Calculated properties

Within DFT (PBEsol), a neutral Al-on-Ga antisite in Fe2GaAl (space group Fm-3m) (32-atom cell) is found to have a mean density of states in a window of roughly ±0.4 eV centred on E_F of 1.124 states/eV per atom, a spin polarisation of the electronic states near the Fermi level of -54.58 %, a total spin moment m_s of the cell of 10.3 μB and a largest atomic spin magnetic moment of 0.886 μB. A neutral Al_Zr center in Sc2ZrAl6 (space group P6/mmm, hexagonal) (relative to the pure elements, supercell of 54 atoms) was studied in DFT (r2SCAN), where its defect formation enthalpy ΔH_f equals 1.8 eV. Within hybrid DFT (HSE06), the (110) facet of Ti2Ta2NbRu5 (space group P4/mmm, tetragonal) (8.6 Å thick) is found to have a mean density of states in a window of roughly ±0.2 eV centred on E_F of 0.462 states/eV per atom. Within DFT (r2SCAN), a neutral Na vacancy (site 2 of 2) in KNa2BiBr6 (space group R3) (30-atom cell) is found to have a mean outward NN displacement Δr around the defect of 0.071 Å and a maximum atomic displacement in the host lattice of 0.132 Å. Within DFT (r2SCAN), CdGeN2 (cadmium germanium nitride) (space group I-42d, tetragonal) is found to have a computed minimum direct band gap of 1.225 eV. Within HSE12, the (100) facet of MgIrGe (space group P4/nmm, tetragonal) (6.1 Å thick) is found to have a computed band-gap energy of 0.0 eV. In the lab, undoped AgGaS2 (I-42d) shows a band gap of 2.65 eV. Within r²SCAN+rVV10, an In_Ga center in chalcopyrite silver thiogallate (sublattice concentration 1/8) is found to have a computed largest spacing between adjacent energy levels near the Fermi level of 1.452 eV and a computed highest occupied to lowest unoccupied eigenvalue gap of 1.452 eV. A (100) film of Al2BP3 (about 7 Å thick (on the ordered crystal's own axes), with N for the outermost P) was studied in hybrid DFT (HSE06), where its computed band-gap energy equals 1.4 eV. Within DFT-LDA, HfSe3 (hafnium triselenide) (space group P21/m, monoclinic) is found to have a computed highest occupied to lowest unoccupied eigenvalue gap of 0.000 eV. The (110) facet of Ba4Mg3Ag (space group P4/mmm, tetragonal) (11.9 Å thick) was studied in hybrid DFT (HSE06), where its mean density of states in a window of roughly ±0.2 eV centred on E_F equals 0.814 states/eV per atom. Within hybrid DFT (HSE06), the (10-10) facet of ordered Pb2CdSe2.5Te0.5 (space group P-3m1, trigonal) (11.0 Å thick) is found to have a mean nearest-neighbour (NN) spacing of 2.805 Å, a film thickness (nucleus to nucleus) of 11.40 Å and a minimum atomic pair distance r_min of 2.589 Å. Co2N (space group P-31m) was studied in N12, where its computed band-gap energy equals 0.0 eV.